Crystal  Symmetry  Case  Functional  Volume [Å^3/atom]  lab value
C2 Ta1 Zr1  #123  -  GGA-PBEsol  11.7  -
Al1 Ga2 N3  #156  -  AM05  11.1  -
BaS3  P-421m  -1% biaxial strain in the (110) plane  PET-OMat-S (machine-learned potential)  25.4  unstrained BaS3 (P21212): volume 24.16 Å³/atom (diffraction)
Br3 F1 Na4  #221  -  GGA-PBE  24.8  -
zinc-blende ZnS  F-43m  +1% biaxial strain in the (001) plane  GGA-PBEsol  19.4  unstrained ZnS (F-43m): volume 20.51 Å³/atom (diffraction)
rock-salt MgO  -  +0.8% uniaxial strain along [001]  LAK  9.3  unstrained MgO (Fm-3m): volume 9.34 Å³/atom (diffraction)
rock-salt NbC  -  -  GGA-PBE  11.3  volume 11.16 Å³/atom (diffraction)
rhombohedral BaTiO3  #160  -  r²SCAN  13.0  volume 12.84 Å³/atom (diffraction)
sphalerite ZnTe  -  +1.5% biaxial strain in the (001) plane  Stillinger-Weber (force field)  28.8  unstrained ZnTe (F-43m): volume 28.08 Å³/atom (diffraction)
TaMo3N4  P-6m2  -  MACE-MPA-0 (machine-learned potential)  10.3  -
Au1 Cu1 Sn2  #164  -  SevenNet-0 (machine-learned potential)  21.3  -
Al1 Cu1 Ti2  #139  -  MACE-MPA-0 (machine-learned potential)  15.4  -
cubic CoSe2  -  -  PET-OMAD-S (machine-learned potential)  15.6  volume 16.76 Å³/atom (diffraction)
diamond-cubic Ge  #227  +1.5% biaxial strain in the (001) plane  GFN1-xTB (tight binding)  24.7  unstrained Ge (Fd-3m): volume 22.63 Å³/atom (diffraction)
zinc-blende BeS  F-43m  -  PBE+D4  14.1  -
Cu2 Ta1 Zr1  #187  -  r²SCAN  16.2  -
K1 La1 O2  #166  -  GGA-PBEsol  18.2  volume 18.49 Å³/atom (diffraction)
fluorite-type PtGa2  -  -  GGA-PBEsol  17.3  volume 17.21 Å³/atom (diffraction)
Na1 O2 Tl1  #166  -  r2SCAN+rVV10  13.2  -
cubic Li3Sb  -  -1.6% uniaxial strain along [110]  PBEsol+D3  16.4  unstrained Li3Sb (Fm-3m): volume 17.75 Å³/atom (diffraction)
fcc Ag  -  at 4.5 GPa  r²SCAN  16.6  Ag (Fm-3m) at ambient pressure: volume 17.06 Å³/atom (diffraction)
CrB-type NbB  -  -  r²SCAN  11.4  volume 11.39 Å³/atom (diffraction)
B2 LiAg  -  -  PBE+D3(BJ)  14.6  volume 15.90 Å³/atom (diffraction)
PdCuSn2  P-3m1  -  GGA-PBEsol  19.0  -